Calculated properties

With DFT-r2SCAN, we obtain for In3As2Sb [P3m1, no. 156] a crystallographic density Dx of 5.552 g/cm^3, an average nearest-neighbor distance of 2.683 Å, an a of 4.427 Å, a lattice parameter c of 21.72 Å and a ⟨dNN⟩ (In site, 4-fold coordination) of 2.714 Å.

With PBE+D3, we obtain for InGa3As2Sb2 [Cmm2] (+1% biaxial strain in the (001) plane) a mean atomic volume of 28.3 Å3/atom.

Calculations on ordered Hg0.5Mg0.5Te [P6_3mc, no. 186] with WC yield a calculated direct gap Eg,dir of 0.153 eV.

Calculations on dipalladium silicide (Pd2Si) [P-62m, no. 189] (+2.4% [1-100] uniaxial strain) with DFT-r2SCAN yield a mean atomic volume of 14.2 Å3/atom. As measured, unstrained Pd2Si (P-62m) has a volume of 13.94 Å³/atom (diffraction).

Calculations on Ag5PS4Cl2 [Amm2, no. 38] (-0.8% (010) biaxial strain) with DFT (LDA) yield a mean atomic volume of 19.5 Å3/atom. In the lab, unstrained Ag5PS4Cl2 (Amm2) shows a volume of 21.53 Å³/atom (diffraction).

With MACE-MPA-0 (machine-learned potential), we obtain for LiSr4Mg [I422, no. 97] a lowest zone-centre optic mode frequency (negative when imaginary) of 26.68 1/cm.

Calculations on MoSeTe [P3m1] (+1.5% biaxial strain in the (0001) plane) with rev-vdW-DF2 yield a lattice strain Δd/d0 of the (0001) planes of -0.767 %.

With PBE+U, we obtain for hafnium germanate (HfGeO4) [P-42_1m, no. 113] a mean atomic volume of 11.3 Å3/atom. Measurements on HfGeO4 (I41/a) find a volume of 10.34 Å³/atom (diffraction).

With DFT-PBEsol, we obtain for Al2PAs [R3m] (-1.2% biaxial strain in the (0001) plane) a lowest zone-centre optic mode frequency (negative when imaginary) of 83.70 1/cm and an ε∞ (isotropic average) of 8.857.

Calculations on ordered Na0.5Li0.5C [Imm2, no. 44] (+3% (010) biaxial strain) with r2SCAN+D3(BJ) yield a calculated electronic band gap of 3.72 eV.

With DFT-r2SCAN, we obtain for Y2AlN3 [P6_3mc, no. 186] a mean atomic volume of 15.6 Å3/atom.

Calculations on Ag2MnVF7 [Imma, no. 74] with PBE+U yield an a of 7.656 Å, a b of 10.84 Å and a lattice parameter c of 7.871 Å.